DFT results

Measurements on unstrained LaRhGe3 (I4mm) find a band gap of 0 eV (a metal, no gap). According to PBE, tetragonal LaRhGe3 (I4mm, No. 107) (-1% isotropic strain within the (001) plane) has a computed band gap of 0.0 eV.
According to PBE, NbSi3C2Ge2 (P3m1) (at 4 GPa) has a density of states within about 0.2 eV of the Fermi level of 0.262 states/eV per atom.